Simulation summary

B2 FeCo in Pm-3m | BLYP | calculated band-gap energy 0.0 eV [observed: FeCo (phase not stated): band gap = 0 eV (metallic, no gap)]
BAl<sub>2</sub>Sb<sub>3</sub> in I-4m2 | PBE0 | calculated band-gap energy 1.5 eV
CaSO<sub>4</sub> in F-43m, [111] axis strained uniaxially by -1% | PBEsol+D3(BJ) | calculated band-gap energy 5.5 eV
YSc2Ga3N6 in P3m1 | HSE06 hybrid DFT | calculated band-gap energy 1.8 eV
LuAgV<sub>4</sub>O<sub>12</sub> in P-1 | PBE0 | calculated band-gap energy 3.4 eV
orthorhombic YCrO<sub>3</sub>, spins antiparallel between neighbouring (010) planes | HSE06 hybrid DFT | calculated band-gap energy 4.0 eV
ScAl<sub>3</sub>O<sub>6</sub> in R3 | DFT (PBE) | calculated band-gap energy 5.1 eV
ScGa<sub>3</sub>O<sub>6</sub> in P-3m1, using the ScIn<sub>3</sub>O<sub>6</sub> cell parameters | DFT (PBE) | calculated band-gap energy 0.7 eV
HgBr in I4/mmm, [100] axis strained uniaxially by +0.8% | HSE06@PBE | calculated band-gap energy 2.7 eV
half-Heusler ZrNiSn in F-43m, -2% biaxial strain in the (001) plane | DFT (PBEsol) | calculated band-gap energy 0.5 eV [observed: unstrained ZrNiSn (half-Heusler, F-43m): band gap = 0.66 eV (single crystal, ARPES)]
WS<sub>2</sub>, 2D sheet, biaxially strained in plane by +2.4% | HSE06 hybrid DFT | calculated band-gap energy 2.0 eV
ordered AlP<sub>0.5</sub>Sb<sub>0.5</sub> in R3m, (0001)-plane biaxial strain: +2% | DFT (PBE) | calculated band-gap energy 0.3 eV
TaWMo in Fmm2, +3% strain along [100], no Poisson relaxation | DFT (PBE) | calculated band-gap energy 0.0 eV
Pb<sub>2</sub>O<sub>3</sub> in Cmcm | HSE06@PBE | calculated band-gap energy 1.6 eV
Hf<sub>3</sub>GeO<sub>8</sub> in Cm | optB88-vdW | calculated band-gap energy 3.0 eV
CaCl<sub>2</sub> in Fm-3m, (001)-plane biaxial strain: +1% | PBE+D4 | calculated band-gap energy 4.8 eV [observed: unstrained CaCl2 (Pnnm): band gap = 10.5 eV (single crystal, XPS and quantum yield)]
ZrTiS4 in P-4m2 | DFT (PBE) | calculated band-gap energy 0.2 eV
Hf<sub>2</sub>MoN<sub>3</sub> in Immm | r2SCAN meta-GGA | calculated band-gap energy 0.0 eV
Ti3CN2 in P21/m | DFT (PBEsol) | calculated band-gap energy 0.0 eV
PbSrSn<sub>2</sub>O<sub>6</sub> in Fm-3m | HSE06@PBE | calculated band-gap energy 3.2 eV
Zr<sub>4</sub>SiC in Imma, using the Ti<sub>4</sub>SiC cell parameters | DFT (PBEsol) | calculated band-gap energy 0.0 eV
CdSnO<sub>2</sub> in P4mm | rev-vdW-DF2 | calculated band-gap energy 0.6 eV
In<sub>2</sub>GaP<sub>3</sub> in I-4m2, (110)-plane biaxial strain: -3% | DFT-LDA | calculated band-gap energy 0.6 eV
Hf<sub>3</sub>S<sub>2</sub>Se<sub>3</sub>Te in P3m1 | TPSS | calculated band-gap energy 0.0 eV
ordered Cu<sub>3</sub>Sn<sub>0.5</sub>Ge<sub>0.5</sub> in Pmm2 | DFT-LDA | calculated band-gap energy 0.0 eV
CdGeI<sub>6</sub>, 2D sheet, biaxially strained in plane by +1.6% | DFT (PBE) | calculated band-gap energy 0.4 eV
1T-CrSe<sub>2</sub>, +3% strain along [11-20], no Poisson relaxation | rVV10 | calculated band-gap energy 0.0 eV [observed: CrSe2 (1H (trigonal prismatic) monolayer, P63/mmc): band gap = 0.75 eV (monolayer, film, nanostructure, scanning tunneling spectroscopy)]
InAl<sub>5</sub>N<sub>6</sub> in P3m1, using the InGa<sub>5</sub>N<sub>6</sub> cell parameters | B3LYP | calculated band-gap energy 2.9 eV
B2 AuCd in Pm-3m, +0.5% biaxial strain in the (110) plane | r2SCAN meta-GGA | calculated band-gap energy 0.0 eV
SnO<sub>2</sub> in P6<sub>3</sub>mc | LDA (VWN) | calculated band-gap energy 1.5 eV [observed: SnO2 (rutile, P42/mnm): band gap = 3.5 eV]
NbW<sub>3</sub>S<sub>8</sub> in Pmm2, using the NbW<sub>3</sub>Se<sub>8</sub> cell parameters | r2SCAN+rVV10 | calculated band-gap energy 0.0 eV
MgCdCl4 in P2/m | HSE06@PBE | calculated band-gap energy 5.2 eV